BeCs4Sb2 [R-3m, no. 166] / DFT-r2SCAN / conduction-band effective mass: 0.33 m₀
titanium monotelluride [I41md, no. 109] / DFT (LDA) / atomic volume: 20.3 Å³/atom [lab value: TiTe (P63/mmc): volume 20.34 Å³/atom (diffraction)]
SrMgSi4 [P6/mmm] / DFT-HSE06 / calculated electronic band gap: 0.00 eV
Al2PtTi6 [P-62m, no. 189] / PET-OMAD-S (machine-learned potential) / K_0: 114 GPa
Ga2MgSrZn [I-4m2, no. 119], +1.5% equibiaxial strain in (110) / HISS (remark: without LO-TO splitting) / highest phonon wavenumber at q = 0 (without LO–TO splitting): 234 1/cm
omega-phase titanium, -2.4% uniaxial strain parallel to [1-100] / DFT-r2SCAN / atomic volume: 16.8 Å³/atom [lab value: unstrained Ti (P63/mmc): volume 17.66 Å³/atom (diffraction)]
Li3HF2 [C2/c] / HSEsol / calculated electronic band gap: 7.59 eV
KNaAg2C4N4 [P2/m] / DFT-PBEsol (remark: doubtful) / directionally averaged hole effective mass (harmonic mean): 2.220 m₀
Pd6Pt2Zr [Immm, no. 71] / r²SCAN+SOC / density of states N(E) averaged over approximately E_F ± 0.4 eV: 0.806 states/eV per atom / mixing energy relative to ZrPt8 and ZrPd8 in the I4/mmm structure: -8.901 meV/atom
Ag4PdSr [P-6m2, no. 187], -1% equibiaxial strain in (10-10) / DFT-HSE06 / atomic volume: 21.1 Å³/atom
BaAu2SiSe2Te2 [C2], on the lattice of BaAg2SiSe2Te2 / HSE12s / calculated electronic band gap: 0.73 eV
CTiV [P-3m1, no. 164], m/n superlattice, m = 2, n = 2 / DFT-HSE06 / density of states N(E) averaged over approximately E_F ± 0.4 eV: 0.466 states/eV per atom
strontium disulfide [I4/mcm, no. 140] / DFT-r2SCAN / formation energy from the elements: -1.64 eV per atom
ordered Zr0.5Ti0.5Se1.5Te0.5 [P3m1, no. 156] / SCAN (remark: doubtful: it includes the strain energy of another functional's geometry) / formation energy from the elements: -1.27 eV per atom
GaAlP2 [R3m], at 3 GPa / SevenNet-l3i5 (machine-learned potential) / atomic volume: 20.1 Å³/atom
BiAs3S6 [Pmc21] / r²SCAN+D3(BJ) / conduction-band effective mass: 0.39 m₀